{"compound": "CrRh5", "space_group": "P4/mmm", "system": "+2.4% uniaxial strain along [100]", "method": "MS-B86bl", "mean atomic volume [Å³ per atom]": 13.5}
{"compound": "Pt4S", "space_group": "P-42_1c", "system": "10 GPa", "method": "r2SCAN", "mean atomic volume [Å³ per atom]": 14.7}
{"compound": "BaSiO3", "space_group": "P212121", "method": "DD-r2SCANH", "calculated smallest direct gap [eV]": 8.267}
{"compound": "BaSi2", "space_group": "P6/mmm", "method": "HSE06", "D(E) averaged from about 0.2 eV below to about 0.2 eV above E_F [states/eV per atom]": 0.506, "average Fermi velocity [10⁵ m/s]": 6.945}
{"compound": "CN", "space_group": "Pnnm", "method": "HSE03", "calculated electronic band gap [eV]": 5.09}
{"compound": "Cu4AlInS6", "space_group": "Cm", "system": "uniaxial strain ε = -2% along [001]", "method": "rev-vdW-DF2", "D(E) averaged from about 0.4 eV below to about 0.4 eV above E_F [states/eV per atom]": 0.515}
{"compound": "ScAl2GaN4", "space_group": "Cmmm", "method": "HSE06", "calculated smallest direct gap [eV]": 3.594, "directionally averaged hole effective mass (harmonic mean) [m₀]": 0.572}
{"compound": "CuIn4AlTe8", "space_group": "P-42m", "method": "evGW0@r2SCAN", "calculated electronic band gap [eV]": 0.89}
{"compound": "Ag3In", "space_group": "I4/mmm", "system": "uniaxial strain ε = +0.8% along [001]", "method": "BLYP", "mean atomic volume [Å³ per atom]": 20.7, "experiment": "unstrained Ag3In (Pm-3m): volume 17.79 Å³/atom (diffraction)"}
{"compound": "CaPdPO6", "space_group": "P312", "method": "LDA", "mean atomic volume [Å³ per atom]": 11.0}
{"compound": "LiCo3C", "space_group": "Pm-3m", "method": "AM05", "net magnetization [Bohr magnetons per atom]": 0.40}
{"compound": "stannite Ag2ZnSiSe4", "space_group": "I-42m", "method": "HSE06", "calculated electronic band gap [eV]": 1.42}